| compound | symmetry | case | theory | remark | theoretical band gap [eV] | measured |
|---|---|---|---|---|---|---|
| Se1 Te2 Zr3 | No. 155 | - | vdW-DF-C09 | - | 0.00 | - |
| B1 Mo1 | No. 141 | (100) in-plane biaxial strain of +1.6% | HSE12 | - | 0.00 | unstrained B1 Mo1 (α, I41/amd): band gap = 0 eV (metallic, no gap) |
| Pt1 S3 Sn1 Te1 | No. 6 | - | RS-DDH | - | 1.05 | - |
| C1 Mg1 Zr2 | No. 194 | - | HSE06 hybrid DFT | - | 0.00 | - |
| In2 S2 Se1 Te1 Zn1 | No. 1 | - | r2SCAN meta-GGA | - | 1.44 | - |
| Cl2 Se1 Te1 Zr1 | No. 8 | - | rev-vdW-DF2 | doubtful: the gap is so narrow that the bands may be crossed or inverted | 0.03 | - |
| B1 In1 N2 | No. 122 | - | revTPSS | - | 1.74 | - |
| As1 Cd1 P3 Sn2 Zn1 | No. 1 | +2% biaxial strain in (001), no Poisson relaxation | r2SCAN meta-GGA | - | 0.53 | - |
| As1 B4 P2 Sb1 | No. 38 | P = 2.5 GPa | DFT (PBEsol) | - | 0.46 | - |
| AgP2 | P21/c | - | r2SCAN meta-GGA | - | 0.81 | - |
| Au1 Y4 Zn1 | No. 123 | - | HSE06 hybrid DFT | - | 0.00 | - |
| ScInGeAl | P-1 | - | HISS | - | 0.00 | - |
| CdZnIn4O8 | R3m | -0.8% biaxial strain in the (0001) plane | HSE06 hybrid DFT | - | 2.14 | - |
| Li2PtO3 | C2/m | +2.25% uniaxial strain along [100], other dimensions held | r2SCAN meta-GGA | - | 2.35 | unstrained Li2PtO3 (C2/m): band gap = 2.3 eV (UV-visible reflectance) |
| Sr2RuGa | R3m | +1.5% biaxial strain in the (0001) plane | HSE06 hybrid DFT | - | 0.00 | - |
| RbK2ReO4 | I-4 | at 15 GPa | GW (G₀W₀@r2SCAN) | - | 4.97 | - |